When marcasite-type FeSe2 (space group Pnnm, orthorhombic) is calculated with LAK, the cell length a is 5.206 Å, the cell length b is 6.289 Å and the cell parameter along the c axis is 3.940 Å. Experiment gives FeSe2 (Pnnm) a = 4.801, b = 5.787, c = 3.586 Å (single crystal, on the paper's own axes).